Calculated properties

1. InP(110), 16.6 Å thick film: HSE06@PBE EA 3.89 eV [lab value: electron affinity 4.38 eV (single crystal, (110) face, photoelectric threshold minus gap)]
2. BiSb (R3m, rhombohedral): DFT-PBE volume per atom 34.4 Å^3/atom
3. GaIn3Se2S2 (P3m1, trigonal), cadmium replacing gallium (Cd_{Ga}), doped at 1 in 4, biaxially strained by -3% in the (0001) plane: PBE+D3(BJ) (remark: doubtful: the moment doesn't fit the electron count, so bands are partly filled on this k-mesh) net μ_spin per cell 0.555 Bohr magnetons, highest spin moment of any atom 0.029 Bohr magnetons
4. AlGaPAs (P3m1, trigonal): r2SCAN+D3(BJ) calculated largest gap near EF 1.497 eV, calculated highest occupied to lowest unoccupied eigenvalue gap 1.497 eV
5. Ti2O, thin (10-10)-oriented layer, roughly 10 Å in thickness, outermost Ti sites occupied by Ge: DFT-PBE WF 4.41 eV
6. Ti3Pt2Pd3Si8 (Pm): DFT (r2SCAN) N(E) within ~0.4 eV of EF 0.432 states/eV per atom
7. Ge11Si (P1, triclinic), antimony replacing germanium (Sb_{Ge}) (site 3 of 11), site fraction 1/22: DFT-PBEsol (remark: doubtful) energy of substitution 0.55 eV
8. ordered AlAs0.875Sb0.125 (C2, monoclinic): DFT-PBEsol calculated largest gap near EF 1.195 eV, calculated highest occupied to lowest unoccupied eigenvalue gap 1.195 eV
9. AlSc2YN4 (P2/m, monoclinic), strontium replacing scandium (Sr_{Sc}) (site 2 of 2), site fraction 1/8: DFT-PBE average bond length at the dopant site (6 nearest neighbors) 2.518 Å
10. Ge3N4 (P31c, trigonal), silicon replacing germanium (Si_{Ge}) (site 2 of 2), site fraction 1/12: DFT-PBEsol unit-cell edge length a 8.200 Å, unit-cell edge length c 5.921 Å, average bond length at the dopant site (4 nearest neighbors) 1.755 Å, relative change in volume per atom -1.356 %
11. IrPtSi2(100) (Pmn2_1, orthorhombic), 3.5 Å thick film: DFT-PBEsol WF 4.70 eV
12. GaSb(110), 11.0 Å thick film: hybrid DFT (HSE06) ionization energy 4.88 eV [lab value: ionisation energy 4.91 eV ((110) face)]